Within r2SCAN+D4, orthorhombic Na2BaSi4 (sodium barium silicide) [Ima2] is found to have a cell volume per atom of 26.0 Å³/atom. Experimentally, Na2BaSi4 (Ima2) has a volume of 26.21 Å³/atom (296 K, diffraction).
Within PET-OMat-S (machine-learned potential), trigonal Al3As2Ga3N4 [P3m1] is found to have a cell volume per atom of 14.5 Å³/atom.
Within PET-OMat-S (machine-learned potential), ZrCuPb2 [P4/nmm] (remark: without LO-TO splitting) is found to have a top zone-centre optical mode of 156 cm⁻¹.
orthorhombic nickel monosilicide [Pmmn] (+1.2% uniaxial strain along [010]) was studied in MACE-MPA-0 (machine-learned potential) (remark: doubtful: it relaxed to a cell whose proportions differ from the given one's by over 8%; without LO-TO splitting), where its top zone-centre optical mode equals 346 cm⁻¹. Measurements on NiSi (Pnma) find a highest zone-centre phonon of 398 cm⁻¹ (film, Raman scattering at room temperature).
Within HSE06, hexagonal BiVSe4 (bismuth vanadium selenide) [P-6m2] is found to have a computed E_g of 0.00 eV.
Within LDA, cubic C3NZr4 [Pm-3m] (on the lattice of Ti4C3N) is found to have a DOS near E_F (about ±0.2 eV) of 0.167 states/eV per atom.
Within PBE+D3(BJ), hexagonal SeTeW [P-6m2] (remark: doubtful) is found to have an ε_s of 16.2.
Within r2SCAN+rVV10, monoclinic Pt2S7SeSn2 [Cm] (-3% uniaxial strain along [100]) is found to have a computed lowest direct bandgap of 1.547 eV.
Within PET-OMat-S (machine-learned potential), rhombohedral B4NPSb2 [R3m] is found to have a softest optical mode frequency at q = 0 (negative if unstable) of -239.1 cm⁻¹.
Within PBE, a two-dimensional crystal of HgSeSnTe (-1.5% uniaxial strain in its plane, at right angles to a shortest lattice vector) is found to have an E(ε) − E(0) of 1.390 meV per atom and a uniaxial stress (tension positive) of -0.565 N/m.
cubic Mg4O8SiTi [F-43m] was studied in SCAN, where its cell volume per atom equals 9.9 Å³/atom.
Within PBEsol, BaSrTi2O6 [P4/mmm] (+3% uniaxial strain along [001]) is found to have a length of lattice vector a of 3.914 Å, a unit cell dimension c of 8.114 Å, a density ρ of 5.566 g/cm3, a mean nearest-neighbour (NN) spacing of 2.134 Å, a minimum first-shell distance around Ba of 2.768 Å and a distance from Ba to its farthest first-shell neighbor of 2.869 Å.
tetragonal Nb-Mo-Ru compound Nb2MoRu9 [P4/mmm] (at 4 GPa) was studied in r²SCAN, where its computed E_g equals 0.00 eV.
Within r²SCAN, monoclinic HgZn5Te6 (mercury zinc telluride) [Cm] (-2% biaxial strain in the (100) plane) is found to have a cell volume per atom of 28.8 Å³/atom.
rhombohedral Br2NaO8Rb [R3m] was studied in PBE0@PBE, where its computed E_g equals 5.06 eV.
monoclinic GeSi11 [Cm] (-2.4% biaxial strain in the (001) plane) was studied in MACE-MPA-0 (machine-learned potential), where its cell volume per atom equals 20.2 Å³/atom.
tetragonal silver(I) perrhenate [I41/a] (+3.6% biaxial strain in the (100) plane) was studied in HSE06@PBE, where its computed E_g equals 3.85 eV.
cubic rubidium cadmium tribromide [Pm-3m] was studied in PBE+D3(BJ), where its softest optical mode frequency at q = 0 (negative if unstable) equals 29.79 cm⁻¹.
Within HSE03, a two-dimensional crystal of molybdic anhydride (+0.5% uniaxial strain in its plane, at right angles to a shortest lattice vector) is found to have a conduction band minimum below the vacuum level of 6.48 eV.
cubic K2CuBiBr6 (potassium copper bismuth bromide) [Fm-3m] (at 4 GPa) was studied in PET-MAD-S 1.6 (machine-learned potential), where its cell volume per atom equals 29.2 Å³/atom.
w-BN [P63mc] (+3% uniaxial strain along [11-20]) was studied in PBEsol, where its average transverse strain equals -0.291 %.
Within SevenNet-0 (machine-learned potential), wurtzite gallium monoarsenide [P63mc] (remark: without LO-TO splitting) is found to have a top zone-centre optical mode of 220 cm⁻¹. Experiment gives GaAs (P63mc) a highest zone-centre phonon of 267 cm⁻¹ (nanostructure, Raman scattering at room temperature).
Within PBE, rhombohedral AsCd2I [R3m] is found to have a Hill-averaged shear modulus G_H of 5.91 GPa, an E_VRH of 15.70 GPa, a C11 of 50.62 GPa, a C12 of 27.30 GPa, a C13 of 4.37 GPa and a C33 of 11.09 GPa.
Within PBE, monoclinic Hf2Ta3C5 (hafnium tantalum carbide) [C2/m] (-3% uniaxial strain along [010], other dimensions held) (remark: doubtful) is found to have an E(ε) − E(0) of 24.89 meV per atom.